Simulation summary

Task: estimate the r2SCAN meta-GGA result for Al₄Sr [I4/mmm].
Answer: min. optical phonon freq. at Γ (imag. as negative) 63.80 cm⁻¹

Task: estimate the PET-OMAD-S (machine-learned potential) result for ordered Ge₀.₁₂₅Si₀.₈₇₅C [P3m1] (remark: without LO-TO splitting).
Answer: highest Γ-point phonon frequency 889 cm⁻¹

Task: estimate the DFT (PBE) result for ordered In₀.₂₅Al₀.₇₅P₀.₅As₀.₅ [Pmm2] (at 0.5 GPa).
Answer: calculated VBM–CBM gap 1.18 eV

Q: What does PET-OMAD-S (machine-learned potential) give for ordered Sn₀.₂₅Si₀.₇₅ [P3m1] ((0001)-plane biaxial strain: +0.8%)?
A: The mean atomic volume is 23.5 A^3/atom.

Q: What does vdW-DF-cx give for Au₂CRh₂S [P4mm]?
A: The calculated VBM–CBM gap is 0.00 eV.

Task: estimate the PBEsol+D3(BJ) result for AsAu₂O₈Sb [C2] (remark: doubtful: it includes the strain energy of another functional's geometry).
Answer: E_f -0.60 eV per atom

Q: What does PBE0@PBE give for a sheet of LuNaAsCl?
A: The calculated VBM–CBM gap is 2.04 eV.

Q: What does r2SCAN meta-GGA give for BaRuBi2 [I4/mmm] (remark: doubtful: it includes the strain energy of another functional's geometry)?
A: The E_f is -0.38 eV per atom.

Task: estimate the DFT (PBE) result for HfO₉Pb₃Ti₂ [P3̄m1] ((101̄0)-plane biaxial strain: -2%).
Answer: strain energy per atom 8.659 meV per atom and avg. in-plane stress (+ = tension) -5.020 GPa

Task: estimate the PBE+SOC result for NbSiCSn [Pmm2].
Answer: density of electronic states g(E) within roughly 0.2 eV on either side of the Fermi level 0.612 states/eV per atom and mean Fermi velocity ⟨v_F⟩ 3.435 10⁵ m/s

Q: What does DFT-LDA give for a freestanding sheet of MgO?
A: The ionization potential is 5.28 eV.

Q: What does r2SCAN+D3(BJ) give for BiISe [Pnma]?
A: The mean atomic volume is 33.2 A^3/atom.
Experiment gives it a volume of 32.34 Å³/atom (293 K, diffraction).

Q: What does DFT (PBE) give for Bi₃Li₂NaS₆ [C2/m] ((010)-plane biaxial strain: -1.5%)?
A: The mean atomic volume is 22.2 A^3/atom.

Task: estimate the DFT (PBE) result for AgCo₂Pd [P6̄m2] (uniaxial strain ∥ [11̄00]: +1.6%).
Answer: density of electronic states g(E) within roughly 0.4 eV on either side of the Fermi level 1.129 states/eV per atom, spin polarization near E_F -73.51 %, largest atomic spin magnetic moment 1.946 μ_B, strain energy per atom 1.950 meV per atom and uniaxial stress (+ tensile, − compressive) 2.766 GPa

Q: What does PW91 give for a sheet of Bi2Te2S (+3.6% uniaxial strain along a shortest lattice vector, other dimensions held)?
A: The electron effective mass is 0.09 m0.

Q: What does r2SCAN meta-GGA give for NiSi₄Ti₃ [Pm]?
A: The density of electronic states g(E) within roughly 0.2 eV on either side of the Fermi level is 0.539 states/eV per atom.

Task: estimate the rev-vdW-DF2 result for I₃P [R3̄] (uniaxial strain ∥ [11̄00]: -0.5%).
Answer: strain energy per atom 0.088 meV per atom and uniaxial stress (+ tensile, − compressive) -0.108 GPa

Task: estimate the PBE+D3(BJ) result for trigonal Te.
Answer: bulk modulus 36 GPa
In experiments on it, the bulk modulus is 19 GPa.

Q: What does LAK give for ordered Rb₀.₅Na₀.₅TaO₃ [P4/mmm] (remark: doubtful: it includes the strain energy of another functional's geometry)?
A: The E_f is -2.96 eV per atom.

Q: What does DFT (PBE) give for cubic double perovskite Ba₂BiO₆Ta (uniaxial strain ∥ [001]: +1%)?
A: The strain energy per atom is 0.962 meV per atom and the uniaxial stress (+ tensile, − compressive) is 2.100 GPa.

Task: estimate the DFT (PBEsol) result for ordered Sc₀.₅Al₀.₅BN₂ [P3m1].
Answer: electron effective mass 1.12 m0

Q: What does MACE-MPA-0 (machine-learned potential) give for Cs₂CuInO₂ [C2/m] (at the lattice parameters of Cs₂AgCuO₂)?
A: The Voigt–Reuss–Hill shear modulus is 6.37 GPa, the Hill-averaged Young's modulus is 17.41 GPa, the VRH Poisson's ratio is 0.366, the polycrystalline longitudinal sound velocity is 2.574 km/s, the transverse acoustic velocity v_T in polycrystalline form is 1.183 km/s and the Debye temperature Θ_D from the average sound velocity is 129.2 K.

Task: estimate the LAK result for ordered PbSn₀.₅Ge₀.₅ [P4̄m2] (uniaxial strain ∥ [110]: -1%).
Answer: mean atomic volume 38.3 A^3/atom

Task: estimate the PW91 result for rhombohedral BaO₃Ti.
Answer: calculated VBM–CBM gap 2.50 eV
In experiments on BaO3Ti (tetragonal, P4mm), the band gap is 3.3 eV.